Calculated properties

formula; space group; system; method; result; experiment
Br4 Cl1 Cs1; Cmcm; -; r2SCAN+rVV10 with independent particles and HSE06's gap; "ion-clamped dielectric constant within the independent-particle approximation (IPA) 4.21; constringence 9.0; theoretical maximum solar cell efficiency for a film 500 nm thick 1.2 %; α(589 nm) 0.00 per μm"; -
AgZnGaS3; Cm; -; r2SCAN with independent particles and r2SCAN's gap; "ion-clamped dielectric constant within the independent-particle approximation (IPA) 6.30; spread in the absorption edge across light polarizations 0.63 eV"; -
As2 F8 Hg3 O2; P-1; -; r2SCAN+rVV10 with independent particles and HSE06's gap; "ion-clamped dielectric constant within the independent-particle approximation (IPA) 9.95; spread in the absorption edge across light polarizations 2.42 eV; theoretical maximum solar cell efficiency for a film 500 nm thick 28.8 %; α(589 nm) 17.61 per μm"; -
Ca1 S2 Sn1; P4/nmm; -; r2SCAN with independent particles and vdW-DF3-opt2's gap; "ion-clamped dielectric constant within the independent-particle approximation (IPA) 15.04; spread in the absorption edge across light polarizations 1.30 eV"; -
Cl1 Nb1 Se1; R3m; gap: own, wavelength: 589, thickness: 500; r2SCAN with independent particles and r2SCAN's gap; ion-clamped dielectric constant within the independent-particle approximation (IPA) 10.97; -
CuWO2(AsO4); Pnma; -; r2SCAN with independent particles and HSE06's gap; "ion-clamped dielectric constant within the independent-particle approximation (IPA) 4.40; spread in the absorption edge across light polarizations 0.02 eV; theoretical maximum solar cell efficiency for a film 500 nm thick 7.1 %; α(589 nm) 0.00 per μm"; -
K2 Te2 Zn1; Ibam; -; an independent-particle absorption spectrum (r2SCAN+rVV10, shifted to HSE06's gap); "ion-clamped dielectric constant within the independent-particle approximation (IPA) 4.81; constringence 11.2; spread in the absorption edge across light polarizations 0.22 eV; calculated absorption onset relative to the band gap 0.41 eV"; -
Sn2WO5; C2/m; -; r2SCAN with independent particles and HSE06's gap; "ion-clamped dielectric constant within the independent-particle approximation (IPA) 4.70; constringence 17.2; spread in the absorption edge across light polarizations 0.15 eV; theoretical maximum solar cell efficiency for a film 500 nm thick 0.5 %; α(589 nm) 0.00 per μm"; -
As1 Cs2 P1 Zn2; P-6m2; -; r2SCAN+rVV10 with independent particles and HSE06's gap; "ion-clamped dielectric constant within the independent-particle approximation (IPA) 7.50; spread in the absorption edge across light polarizations 0.86 eV; theoretical maximum solar cell efficiency for a film 500 nm thick 21.0 %; α(589 nm) 10.18 per μm"; -
thortveitite-type In2Si2O7; -; -; an independent-particle absorption spectrum (r2SCAN, shifted to HSE06's gap); "ion-clamped dielectric constant within the independent-particle approximation (IPA) 3.02; constringence 54.0; spread in the absorption edge across light polarizations 0.75 eV; calculated absorption onset relative to the band gap 0.21 eV"; -
TeSe2; C2; -; r2SCAN with independent particles and optB86b-vdW's gap; "ion-clamped dielectric constant within the independent-particle approximation (IPA) 32.92; spread in the absorption edge across light polarizations 0.36 eV"; -
In1 Na1 Te2; I4/mcm; -; r2SCAN+rVV10 with independent particles and r2SCAN+rVV10's gap; "ion-clamped dielectric constant within the independent-particle approximation (IPA) 8.96; spread in the absorption edge across light polarizations 0.19 eV"; -
InBF4; Pnma; -; r2SCAN with independent particles and HSE06's gap; "ion-clamped dielectric constant within the independent-particle approximation (IPA) 2.58; constringence 27.2; spread in the absorption edge across light polarizations 0.04 eV; α(589 nm) 0.00 per μm"; -
Be4 I5 Sb1; Pmm2; -; r2SCAN+rVV10 with independent particles and HSE06's gap; "ion-clamped dielectric constant within the independent-particle approximation (IPA) 5.25; spread in the absorption edge across light polarizations 0.43 eV; theoretical maximum solar cell efficiency for a film 500 nm thick 0.8 %; α(589 nm) 0.00 per μm"; -
gamma-InSe; -; -; r2SCAN with independent particles and rev-vdW-DF2's gap; "ion-clamped dielectric constant within the independent-particle approximation (IPA) 9.80; spread in the absorption edge across light polarizations 1.04 eV"; electronic permittivity = 7.4 (in the basal plane)
Cl1 N1 Zn2; Pna2_1; -; r2SCAN+rVV10 with independent particles and HSE06's gap; "ion-clamped dielectric constant within the independent-particle approximation (IPA) 4.22; constringence 24.5; spread in the absorption edge across light polarizations 0.10 eV; α(589 nm) 0.00 per μm"; -
K2 Na1 O4 P1; I-4; gap: HSE06, wavelength: 589, thickness: 500; r2SCAN+rVV10 with independent particles and HSE06's gap; ion-clamped dielectric constant within the independent-particle approximation (IPA) 2.36; -
ilmenite-type CaPbO3; R-3; -; r2SCAN with independent particles and r2SCAN's gap; "ion-clamped dielectric constant within the independent-particle approximation (IPA) 4.71; spread in the absorption edge across light polarizations 0.13 eV"; -
H1 Na4 Sb1; Cmc2_1; -; r2SCAN with independent particles and r2SCAN's gap; "ion-clamped dielectric constant within the independent-particle approximation (IPA) 6.58; spread in the absorption edge across light polarizations 0.12 eV"; -
Be8 P2 Se5; P4_2/nmc; -; an independent-particle absorption spectrum (r2SCAN+rVV10, shifted to HSE06's gap); "ion-clamped dielectric constant within the independent-particle approximation (IPA) 6.52; Δn(ω→0) in the IPA 0.030; static refractive index in the independent-particle approximation 2.55; spread in the absorption edge across light polarizations 1.43 eV; calculated absorption onset relative to the band gap 1.08 eV"; -
C2 Cs2 Pd1; P-3m1; -; r2SCAN+rVV10 with independent particles and HSE06's gap; "ion-clamped dielectric constant within the independent-particle approximation (IPA) 4.89; spread in the absorption edge across light polarizations 0.08 eV; theoretical maximum solar cell efficiency for a film 500 nm thick 9.4 %; α(589 nm) 0.00 per μm"; -
B2 Se6 Sr3; R-3c; -; r2SCAN+rVV10 with independent particles and HSE06's gap; "ion-clamped dielectric constant within the independent-particle approximation (IPA) 5.05; constringence 13.5; spread in the absorption edge across light polarizations 0.09 eV; theoretical maximum solar cell efficiency for a film 500 nm thick 2.4 %; α(589 nm) 0.00 per μm"; -
Na2S; P63/mmc; -; r2SCAN+rVV10 with independent particles and HSE06's gap; "ion-clamped dielectric constant within the independent-particle approximation (IPA) 3.82; constringence 14.3; spread in the absorption edge across light polarizations 0.78 eV; theoretical maximum solar cell efficiency for a film 500 nm thick 5.2 %; α(589 nm) 0.00 per μm"; -
Hg1 Mg2 Te3; Imm2; -; r2SCAN+rVV10 with independent particles and r2SCAN+rVV10's gap; "ion-clamped dielectric constant within the independent-particle approximation (IPA) 7.05; spread in the absorption edge across light polarizations 0.09 eV"; -